Benchmark for LaNi5P3 (Cmcm)

Volume. Calculations give 13.25 Å³/atom with r²SCAN+rVV10, 13.67 Å³/atom with GGA-PBE and 13.37 Å³/atom with r2SCAN meta-GGA. In the lab it is 13.62 Å³/atom (diffraction).